| compound | symmetry | case | lab value | theory | remark | result |
|---|---|---|---|---|---|---|
| hcp Sc | - | - | highest zone-centre phonon = 230.5 cm⁻¹ (inelastic neutron scattering) | DFT-LDA | without LO-TO splitting | top optical phonon 241 cm⁻¹ |
| CaMgO2 | Fd-3m | - | - | SevenNet-0 (machine-learned potential) | - | energy relative to the P4/mmm order -60.69 meV/atom |
| Ga2 Ge1 Te4 | - | 2D sheet | - | r2SCAN meta-GGA | doubtful | work function 4.88 eV |
| Si6Ge3CSn2 | P1 | +3% biaxial strain in the (010) plane | - | PET-MAD-S 1.6 (machine-learned potential) | - | energy relative to the unstrained cell 18.75 meV/atom; mean in-plane stress, positive in tension 4.651 GPa |
| S4 V1 Zr1 | P$\bar{6}$m2, no. 187 | +1% biaxial strain in the (0001) plane | - | DFT-LDA | - | density of states within about 0.2 eV of the Fermi level 0.486 states/eV per atom; spin polarisation near the Fermi level -44.74 %; largest spin moment on one atom 0.499 μB |
| Ge1 N4 Si1 Sn1 | Pm, no. 6 | - | - | rSCAN | doubtful | hole mass (harmonic mean over directions) 1.854 m_e |
| zinc-blende MgTe | - | - | - | r2SCAN meta-GGA | - | mean electronic relative permittivity 4.956; long-wavelength refractive index (mean over directions) 2.226; birefringence (extraordinary less ordinary index) 0.000 |
| B1 YTe | - | - | - | DFT (PBEsol) | without LO-TO splitting | top optical phonon 177 cm⁻¹ |
| hercynite (FeAl$_{2}$O$_{4}$) | - | +2.25% biaxial strain in the (001) plane, other dimensions held | - | DFT (PBEsol) | - | mean distance to the nearest neighbour 1.943 Å; shortest distance from Fe to its first shell of neighbours 2.001 Å; longest distance from Fe to its first shell of neighbours 2.001 Å |
| Se7 Te5 | P1, no. 1 | -1% biaxial strain in the (001) plane | - | r2SCAN+D3(BJ) | doubtful: it relaxed to a cell whose proportions differ from the given one's by over 8% | volume 30.0 Å³ per atom |
| Nb1 Se2 Te2 W1 | P3m1, no. 156 | - | - | rev-vdW-DF2 | - | energy of formation -0.45 eV per atom |
| Na2CO3 | C2/m | +2% biaxial strain in the (010) plane | - | DFT (PBE) | - | longest distance from C to its first shell of neighbours 1.305 Å; strain normal to the (010) plane -1.034 % |
| cubic LuH$_{2}$ | - | +0.5% biaxial strain in the (111) plane | - | WC | - | density of states within about 0.2 eV of the Fermi level 0.194 states/eV per atom; mean Fermi velocity 7.142 10⁵ m/s |
| FeSi-type RuSi | - | - | a = 4.707 Å (B20), density = 8.25 g/cm³ (FeSi type) | DFT (PBE) | - | lattice constant a 4.734 Å; density 8.085 g/cm³; mean distance to the nearest neighbour 2.392 Å; shortest distance from Ru to its first shell of neighbours 2.392 Å; longest distance from Ru to its first shell of neighbours 2.900 Å |
| Mo1 N2 Ti1 | P$\bar{6}$, no. 174 | +1% uniaxial strain along [11-20] | - | r2SCAN meta-GGA | - | energy relative to the unstrained cell 1.152 meV/atom; uniaxial stress, positive in tension 3.730 GPa |
| Al8 Mn4 Sc1 | I4/mmm, no. 139 | - | - | r2SCAN meta-GGA | - | density of states within about 0.4 eV of the Fermi level 0.566 states/eV per atom |
| Ge1 O1 | Pbcm, no. 57 | - | - | optB88-vdW | - | calculated band gap 2.33 eV |
| Co1 Ru1 | Cmmm, no. 65 | - | - | PET-OMat-S (machine-learned potential) | - | lowest optical phonon at the zone centre (negative if imaginary) -171.2 cm⁻¹ |
| N8 Si3 Zr3 | R3, no. 146 | - | - | PET-OMat-S (machine-learned potential) | without LO-TO splitting | top optical phonon 888 cm⁻¹ |
| Ca2ZrTiO6 | Pmm2 | on the lattice of Pb2ZrTiO6 | - | DFT (PBE) | - | mean distance to the nearest neighbour 2.020 Å; mean distance from the Ca site to its 8 nearest neighbours 2.680 Å |
| Ge1 Sc2 Se1 Te3 | Imm2, no. 44 | - | - | PET-OMAD-S (machine-learned potential) | - | energy of formation -0.90 eV per atom |
| GaAlAs2 | P1 | Cm order | - | DFT (PBEsol) | doubtful: it relaxed to a cell whose proportions differ from the given one's by over 8% | calculated band gap 1.12 eV |
| AuCu5Br6 | P3m1 | - | - | DFT-LDA | - | energy of formation -0.33 eV per atom |
| Mo1 S8 Sn3 | R$\bar{3}$m, no. 166 | +2% biaxial strain in the (0001) plane, other dimensions held | - | DFT (PBE) | - | mean distance to the nearest neighbour 2.520 Å; shortest distance from Sn to its first shell of neighbours 2.634 Å; longest distance from Sn to its first shell of neighbours 2.652 Å |
| TaN | P63/mmc | - | - | PET-MAD-S 1.6 (machine-learned potential) | without LO-TO splitting | top optical phonon 673 cm⁻¹ |
| VWS2Se2 | P-6m2 | - | - | PBE+D3(BJ) | - | volume 18.3 Å³ per atom |
| O2 Sn1 Zn1 | P4/mmm, no. 123 | - | - | DFT (PBE) | - | lowest optical phonon at the zone centre (negative if imaginary) -186.1 cm⁻¹ |
| Co1 O3 Zn1 | R$\bar{3}$, no. 148 | +1% uniaxial strain along [0001] | - | DFT (PBEsol) | - | lattice constant a 4.872 Å; lattice constant c 13.65 Å; density 6.120 g/cm³; mean distance to the nearest neighbour 1.878 Å; shortest distance from O to its first shell of neighbours 1.855 Å; longest distance from O to its first shell of neighbours 1.970 Å |
| Mo1 Nb1 S4 | Pm, no. 6 | - | - | PBE+D3(BJ) | - | mean distance from the Nb site to its 6 nearest neighbours 2.445 Å |
| C1 N5 V5 Zr1 | P3m1, no. 156 | - | - | DFT (PBEsol) | - | volume 9.0 Å³ per atom |
| O1 Sn1 | - | 2D sheet, -0.5% uniaxial strain along a shortest lattice vector | - | r2SCAN meta-GGA | - | electron affinity 2.36 eV |
| KNbO3 | P4mm | -2.4% biaxial strain in the (001) plane | - | RPBE | - | calculated band gap 1.64 eV |